vdW-DF-cx gives Sb substituting for Se (site 2 of 5) in Cd8S3Se5 (P3m1) (1 in 15) (remark: doubtful: the moment doesn't fit the electron count, so bands are partly filled on this k-mesh) a calculated E_gap (HOMO-LUMO) of 0.000 eV.

HSE06 gives a Zn-on-Hg substitution (Zn(Hg)) (next to 2 Se and 2 Te) in Hg3SeTe2 (#44) (1 in 15) a calculated E_gap (HOMO-LUMO) of 0.000 eV.

HSE06+D3(BJ) predicts that Hf2ZrTiAsS7 (P1) (middle pair) has a calculated E_gap (HOMO-LUMO) of 0.000 eV.

SCAN gives a Cd-on-In substitution (Cd(In)) in GaIn2As3 (#119) (25% Cd) a calculated E_gap (HOMO-LUMO) of 0.000 eV.

HSE06 gives WGa4 (Im-3m) a calculated E_gap (HOMO-LUMO) of 0.079 eV.

PBEsol predicts that ZnCdO2 (#8) has a calculated E_gap (HOMO-LUMO) of 0.000 eV.

PBEsol predicts that ZnHgSeTe (#115) has a calculated E_gap (HOMO-LUMO) of 0.000 eV.

HSE06 gives a Si-on-Ga substitution (Si(Ga)) in Ga2V3C (#213) (1 in 8) a calculated E_gap (HOMO-LUMO) of 0.000 eV.

GFN1-xTB (tight binding) gives a neutral missing Ge atom (v(Ge)) (site 2 of 11) in Sn2Ge11Si3 (#6) (32-atom cell) (remark: doubtful: a label or description may not fit the structure that was computed) a calculated E_gap (HOMO-LUMO) of 0.000 eV.

vdW-DF3-opt1 gives Ga substituting for Al (site 1 of 2) in In5Al2Sb7 (Cm) (1 in 6) a calculated E_gap (HOMO-LUMO) of 0.000 eV.

vdW-DF3-opt2 gives AlIn4PSb4 (#8) a calculated E_gap (HOMO-LUMO) of 0.127 eV.

HSE06 predicts that a Ru-on-Al substitution (Ru(Al)) in AlN (aluminum nitride) (#216) (6.25% Ru) has a calculated E_gap (HOMO-LUMO) of 0.000 eV.

PBEsol+D3 gives a Sn-on-Te substitution (Sn(Te)) in h-gallium telluride (1 in 16) a calculated E_gap (HOMO-LUMO) of 0.083 eV.

r2SCANh gives neutral P on the Cu site (P(Cu)) (site 2 of 2) in Cu2MgP2O8 (#1) (26-atom cell) a calculated E_gap (HOMO-LUMO) of 2.155 eV, a cell spin magnetic moment of 0.000 Bohr magnetons and a largest on-site spin moment of 0.757 Bohr magnetons.

HSE06 predicts that Li2CuO2 (lithium cuprate) (#12) has a calculated E_gap (HOMO-LUMO) of 2.911 eV and a largest on-site spin moment of 0.668 Bohr magnetons. In the lab, Li2CuO2 (orthorhombic Immm) shows an ordered moment of 0.96 μB (for Cu, powder neutron diffraction).

GFN1-xTB (tight binding) gives a neutral missing Ge atom (v(Ge)) (site 14 of 15) in SnGe15 (#160) (48-atom cell) a calculated E_gap (HOMO-LUMO) of 0.000 eV.

DD-RSH-CAM predicts that a Co-on-Ta substitution (Co(Ta)) in Ta2Zn3O8 (#15) (1 in 4) has a calculated E_gap (HOMO-LUMO) of 3.560 eV, a cell spin magnetic moment of 2 Bohr magnetons and a largest on-site spin moment of 1.667 Bohr magnetons.

r2SCANh gives N substituting for O (5-fold site) in Ba3SrTa2O9 (P63/m) (1 in 18) a calculated E_gap (HOMO-LUMO) of 2.069 eV, a cell spin magnetic moment of 1 Bohr magnetons and a largest on-site spin moment of 0.563 Bohr magnetons.

r2SCAN+SOC gives a Zr-on-Bi substitution (Zr(Bi)) (site 1 of 2) in rhombohedral barium bismuthate (1 in 8) a calculated E_gap (HOMO-LUMO) of 0.000 eV.

PBEsol predicts that neutral As on the Sb site (As(Sb)) (site 3 of 4) in Al3Ga5As4Sb4 (#8) (32-atom cell) has a calculated E_gap (HOMO-LUMO) of 0.000 eV.

HSE06 predicts that In substituting for Zr (6-fold site) in Zr3Ge2SiN8 (Imm2) (1 in 6) has a calculated E_gap (HOMO-LUMO) of 0.000 eV.

SOGGA11 gives a Sb-on-As substitution (Sb(As)) (site 1 of 4) in Ga3InP2As2 (#160) (1 in 12) a calculated E_gap (HOMO-LUMO) of 0.163 eV.

r2SCAN+rVV10 predicts that neutral Mo on the Te site (Mo(Te)) in Mo2SSe2Te (#160) (24-atom cell) has a calculated E_gap (HOMO-LUMO) of 0.000 eV.

HSE06+D3(BJ) gives Sb6Se2Te7 (#1) a calculated E_gap (HOMO-LUMO) of 0.190 eV.